According to PET-MAD-S 1.6 (machine-learned potential), Pb2F2ClBr (P4mm) has a lowest ω_opt(Γ) (< 0 if imaginary) of 35.47 cm-1. At the EAM (force field) level, tetragonal TiNi₂Al (I4/mmm) shows a V/N of 13.9 Å3/atom. According to DFT (LDA), tetragonal Hf₂TiNbGe₂ (P4̄m2) has an electronic DOS in a window of about ±0.2 eV centered on the Fermi energy of 0.579 states/eV per atom. At the rev-vdW-DF2 level, trigonal In₂Ga₄P₃Sb₃ (P3m1) shows a computed band gap E_g of 0.00 eV. At the DFT (r2SCAN) level, orthorhombic HfTiSi (Ima2) shows an electronic DOS in a window of about ±0.2 eV centered on the Fermi energy of 0.409 states/eV per atom, a ħω_p (directional average) of 3.225 eV, a mean ρ_0 × λ over crystal directions of 20.58 10⁻¹⁶ Ω m² and a relative total energy (P6̄2m phase taken as zero) of 76.30 meV/atom. At the DFT (r2SCAN) level, orthorhombic Mo₂PtNi (Cmmm) shows a computed band gap E_g of 0.00 eV. According to BEEF-vdW, monoclinic Hf₄PdIn (P2/m) has an electronic DOS in a window of about ±0.4 eV centered on the Fermi energy of 0.803 states/eV per atom. According to BEEF-vdW, rhombohedral CdGe₂As₂ (R3̄m) has an electronic DOS in a window of about ±0.2 eV centered on the Fermi energy of 0.308 states/eV per atom. According to RS-DDH, orthorhombic K₂NiSe₂ (Immm) has a computed band gap E_g of 2.25 eV. At the hybrid DFT (HSE06) level, Rb2NaBeF6 (Fm-3m) shows a C11 of -11.56 GPa, a C12 of 71.72 GPa and a C44 of 12.17 GPa. According to MACE-MPA-0+D3(BJ) (machine-learned potential), monoclinic AlInSi₂S₆ (Cm) (ε_[100] = +2.4%, uniaxial) has a strain energy E_s of 1.263 meV/atom and a stress along the uniaxial loading direction (positive for tension) of 0.715 GPa. When Ta2H (phase not stated) is measured, the formation enthalpy is -32.6 kJ/mol (single crystal, 298 K). According to vdW-DF-cx, β-Ta₂H has a heat of formation of -0.20 eV/atom. Experiment gives PtSn (P63/mmc) a volume of 19.78 Å³/atom (diffraction). At the SG4 level, NiAs-type PtSn (P63/mmc) shows a V/N of 19.9 Å3/atom. At the DFT (PBEsol) level, tetragonal Y₂La₂O (P4/mmm) shows a heat of formation of -1.14 eV/atom. At the PET-OMat-S+D3(BJ) (machine-learned potential) level, Cu4Zr2Se3S3 (Cm) shows a heat of formation of -0.82 eV/atom. According to hybrid DFT (HSE06), monoclinic WTaAl₆ (C2/m) has a computed band gap E_g of 0.00 eV. According to DFT (PBEsol), tetragonal SrPd₂Ge₂ (I4/mmm) has an out-of-plane (c-axis) ρλ product of 11.65 10⁻¹⁶ Ω m². According to DFT (r2SCAN), TaNO (C2/m) (-1.2% biaxial strain in the (100) plane) has a strain energy E_s of 4.474 meV/atom and a mean in-plane stress σ_∥ (positive = tensile) of -4.432 GPa. At the DFT (r2SCAN) level, monoclinic RbLiCdO₂ (C2/m) shows a low-frequency dielectric constant of 8.9. At the DFT (r2SCAN) level, tetragonal Ga₅P₄Sb (I4̄m2) (using the In₅P₄Sb cell parameters) shows a lowest ω_opt(Γ) (< 0 if imaginary) of 55.45 cm-1. According to WC, cubic YCu₄Ag (F4̄3m) has a heat of formation of -0.25 eV/atom. At the B1WC level, tetragonal Ge₂Si (I4̄m2) (applied [001]–[110] shear of +4.5%) shows a computed E_g^dir of 0.973 eV. When AlN (F-43m) is measured, the smallest direct gap is 5.93 eV (film, spectroscopic ellipsometry). According to DSH, rhombohedral AlN (R3m) (ε_[0001] = +0.8%, uniaxial) has a computed E_g^dir of 6.464 eV. When unstrained MgSe (zinc blende, F-43m) is measured, the band gap is 4.05 eV (300 K). At the RS-DDH level, zinc blende MgSe (F4̄3m) (under biaxial strain of +3% in the (001) plane) shows a computed E_g^dir of 3.975 eV. According to DFT (r2SCAN), orthorhombic LaWO₄ (Cmmm) has a polycrystalline shear modulus in the Voigt-Reuss-Hill approximation of 51.82 GPa, a VRH-averaged elastic modulus E of 141.4 GPa, a Poisson's ratio ν_H in the Hill approximation of 0.364, a polycrystalline longitudinal elastic wave velocity v_l of 5.727 km s⁻¹, a polycrystalline shear wave velocity of 2.645 km s⁻¹ and an elastic Debye temperature θ_D of 364.2 K. According to r²SCAN+rVV10, Sc3Co6In2Ga (C2/m) has a V/N of 13.9 Å3/atom. According to DFT (PBEsol), tetragonal ZrMo₂CN₂ (I4mm) has a V/N of 10.8 Å3/atom. At the r²SCANh+SOC level, orthorhombic Cd₃HgS₄ (Cmmm) (remark: doubtful) shows a computed E_g^dir of 0.938 eV. According to mBJ, half-Heusler NbIrGe (F4̄3m) has a computed band gap E_g of 0.75 eV. At the HISS level, trigonal LaSc₂NO₂ (P3̄m1) shows an electronic DOS in a window of about ±0.2 eV centered on the Fermi energy of 0.119 states/eV per atom. At the DFT (r2SCAN) level, tetragonal BaYZn (P4/mmm) shows an out-of-plane (c-axis) ρλ product of 33.05 10⁻¹⁶ Ω m². At the DFT (r2SCAN) level, Zr5Ru3 (P4/mmm) (on the lattice of Ti5Ru3) shows a mean nearest-neighbor separation of 2.651 angstrom and an average distance from the Zr site to its first coordination shell of 2.858 angstrom.